DFT results

Crystal	Space group	Case	Functional	Remark	Result	experiment
monoclinic ordered PbCdS0.5Se1.5	Cm	-	DFT-PBEsol	-	volume 24.4 A^3/atom	-
monoclinic La4Bi3Te	P2/c	+0.5% isotropic strain within the (100) plane	HISS	-	calculated Eg 0.00 eV	-
1T-MoS2	P-3m1	at 2 GPa	r²SCAN+D3(BJ)	-	volume 17.0 A^3/atom	MoS2 (R3m) at ambient pressure: volume = 17.73 Å³/atom (diffraction)
triclinic Os9O10	P-1	-	DFT-r2SCAN	-	volume 11.5 A^3/atom	-
C3H3IN2O3	P21/m	-	r²SCAN+D3(BJ)	-	volume 12.9 A^3/atom	-
CeCuHf2N4	Cmcm	-	DFT-HSE06	-	magnetic moment per atom 0.10 μB/atom	-
C8H6S2	P21/c	-1.5% uniaxial strain along [001]	rVV10	-	calculated minimum direct band gap 2.517 eV	-
BaAg2SnSe4	I-4	-	DFT-PBEsol	doubtful: the cell's symmetry or starting geometry may have kept it from a lower structure	calculated Eg 0.00 eV	BaAg2SnSe4 (I222): band gap = 1.42 eV (298 K, diffuse reflectance)
monoclinic Lu2Cr2C3	C2/m	+0.8% isotropic strain within the (100) plane	DFT-PBEsol	-	elastic strain energy 1.147 meV atom⁻¹; direction-averaged in-plane stress σip (positive for tension) 1.839 GPa	-
rhombohedral Na2AgTlF6	R3	under 5 GPa	DFT-r2SCAN	-	volume 13.3 A^3/atom	-
tetragonal Mg2Hf2Nb	I4/mmm	-	DFT-PBEsol	-	volume 20.8 A^3/atom	-
Ni7Sn	P-6m2	on the lattice of Ni7Ge	DFT-r2SCAN	-	density of states N(E) averaged over approximately EF ± 0.2 eV 1.243 states/eV per atom; spin polarization P close to the Fermi level -68.76 %; maximum site-projected spin moment 0.759 Bohr magnetons	-
orthorhombic CoNiAg14	Cmmm	-	EAM (force field)	-	volume 16.4 A^3/atom	-
CaMnO2	Pmmn	at 2 GPa	PBEsol+SOC	-	magnetic moment per atom 1.25 μB/atom	-
rhombohedral Cr3Mo3Si2	R-3	-	MS2	-	density of states N(E) averaged over approximately EF ± 0.4 eV 0.598 states/eV per atom	-
hexagonal Zr3Ti3Sn2Ga	P-62m	-	r²SCAN+SOC	-	ΔHf -0.56 eV per atom	-
monoclinic ordered K2Cd0.5Zn0.5Sn	C2/m	-	MACE-MPA-0 (machine-learned potential)	-	polycrystalline shear modulus in the Voigt-Reuss-Hill approximation 6.49 GPa; aggregate Young's modulus Y (VRH) 16.69 GPa; νH 0.287; isotropic aggregate VP 2.601 km s⁻¹; polycrystalline transverse sound velocity 1.423 km s⁻¹; θD^el 141.7 K	-
tetragonal ordered Zr0.5Ti0.5Pd	P4/mmm	-0.5% isotropic strain within the (001) plane	SevenNet-0 (machine-learned potential)	-	elastic strain energy 0.102 meV atom⁻¹; direction-averaged in-plane stress σip (positive for tension) -0.179 GPa	-
NbMo	Pm-3m	-2% uniaxial strain along [110]	DFT-PBEsol	-	volume 16.2 A^3/atom	-
orthorhombic MgInBr3	Pnma	-	DFT-PBEsol	-	CBM effective mass 0.50 m_0	-
monoclinic In2O3	C2/m	-	SCAN+rVV10	-	direction-averaged hole mass mh (harmonic mean) 1.211 m_0	-
rhombohedral Rb4PtAs2	R-3m	-	PET-OMat-S (machine-learned potential)	-	bulk elastic modulus 14 GPa	-
monoclinic Al2Hf2O7	C2/m	-	r²SCAN+rVV10	-	calculated Eg 4.07 eV	-
monoclinic In2Ge2O7	-	applied [001]–[010] shear of +3%	DFT-HSE06	-	mean nearest-neighbor separation 1.809 Å; shortest bond length from Ge to its first coordination sphere 1.721 Å; first-shell Ge bond distance (max.) 1.757 Å	-